Computed values

formula, space group, system, method, remark, result, observed
LuRhC2, Amm2, -, r2SCAN+rVV10, -, ρ 9.99 g cm⁻³; energy above the convex hull of competing phases 114 meV/atom; cohesive energy 6.85 eV/atom; electronic density of states at the Fermi level N(EF) 0.19 per eV per atom, -
ScIn(BO3)2, R-3, -, "r2SCAN, averaged at 300 K", -, average hole effective mass 1.73 m₀, -
RaCaSb, I4/mmm, -, DFT-PBEsol, -, net magnetic moment μ 0.00 μB/atom, -
dhcp FeH, -, -, DFT-r2SCAN, -, ρ 6.92 g cm⁻³; energy above the convex hull of competing phases 71 meV/atom; cohesive energy 3.43 eV/atom; electronic density of states at the Fermi level N(EF) 0.48 per eV per atom, -
Hg(IO3)2, P2_1/c, -, DFT-r2SCAN, -, high-frequency relative permittivity 4.59, -
LiMg2ReO6, R3, -, DFT-r2SCAN, -, mean atomic volume 10.3 Å³/atom, -
NaGeAs, R3m, "temperature: 900, doping: 20", a constant relaxation time in r2SCAN with spin-orbit coupling, -, constant-relaxation-time thermoelectric power for 10²⁰ electrons/cm³ at 900 K -247 μV/K; thermopower at 900 K for hole doping of 10²⁰ cm⁻³ within the constant scattering time approximation 249 μV/K, -
AcAu, Pm-3m, -, DFT-r2SCAN, -, mean atomic volume 29.6 Å³/atom, -
LuMgCd2, Fm-3m, -, DFT-r2SCAN, -, ρ 7.97 g cm⁻³; energy above the convex hull of competing phases -47 meV/atom; cohesive energy 2.33 eV/atom; electronic density of states at the Fermi level N(EF) 0.31 per eV per atom, -
In3AsSe3, P3m1, -, HSE06+D3, -, theoretical band gap Eg 0.96 eV, -
LuCuSnS3, Cmcm, -, DFT-r2SCAN, -, enthalpy of formation -1.15 eV/atom, -
CaLaBi, I4/mmm, -, r2SCAN+rVV10, -, net magnetic moment μ 0.00 μB/atom, -
Zr2Ir, I4/mcm, -, r2SCAN+rVV10, -, lowest plasma frequency ωp along any direction 3.41 eV; max. eigenvalue of the ωp tensor 3.50 eV; square root of the Fermi-surface average of v_F² 3.01 10⁵ m/s; ρλ product 13.9 10⁻¹⁶ Ω m²; ρ0λ along the optimal transport axis 13.0 10⁻¹⁶ Ω m²; ρ0λ along the worst transport axis 14.4 10⁻¹⁶ Ω m², -
Sn3Se2S, P2_1/m, -, DFT-r2SCAN, -, "highest hole effective mass in any crystal direction 1.73 m₀; separation ΔE between the top valence band and the next lower band at the hole band edge 0.74 eV; minimum energy separation to the next conduction band for states near the CBM 0.21 eV; closest approach in energy of the top valence band to the next lower band around the VBM 0.51 eV; smallest hole effective mass mh* parallel to the layers from r2SCAN 0.08 m₀; in-plane m*h,max/m*h,min (r2SCAN) 17.2", -
CsNaHfF6, Pnma, -, r2SCAN+rVV10, -, net magnetic moment μ 0.00 μB/atom, -
beta-MoB, -, -, DFT-r2SCAN, -, enthalpy of formation -0.51 eV/atom, "MoB (phase not stated): formation enthalpy -88 kJ/mol, or -0.456 eV/atom"
delafossite LuAgO2, -, -, DFT-r2SCAN, without LO-TO splitting, ω_max(Γ) 622 1/cm, -
CsCl-type CsH, -, -, "r2SCAN, averaged at 300 K", -, average hole effective mass 0.58 m₀, -
TaRh2B2, P3_1, -, DFT-r2SCAN, -, transport spin polarisation Pt (negative for minority spin) 0.0 %; lowest plasma frequency ωp along any direction 1.66 eV; max. eigenvalue of the ωp tensor 1.89 eV; ρλ product 33.4 10⁻¹⁶ Ω m²; ρ0λ along the optimal transport axis 29.6 10⁻¹⁶ Ω m²; ρ0λ along the worst transport axis 35.8 10⁻¹⁶ Ω m², -
rhombohedral GeSe, -, -, vdW-DF-cx, -, mean atomic volume 22.3 Å³/atom, GeSe (Pnma): volume 22.91 Å³/atom (diffraction)
K2P3, Fmmm, -, DFT-r2SCAN, -, electron effective mass for density of states calculations 0.812 m₀; electron effective mass in the lightest direction 0.32 m₀; maximum directional electron effective mass 1.43 m₀; CB to CB+1 separation ΔE at the CBM k-point 0.41 eV; valence-band DOS effective mass 0.906 m₀; smallest principal effective mass of holes 0.521 m₀, -
KTcO3, Pm-3m, -, DFT-r2SCAN, -, mean atomic volume 11.7 Å³/atom, -
CsAuI2Br, I4/mmm, -, "r2SCAN+rVV10, averaged at 300 K", -, average hole effective mass 0.19 m₀, -
ScMgPt2, Fm-3m, -, DFT-PBEsol, -, mean atomic volume 16.4 Å³/atom, -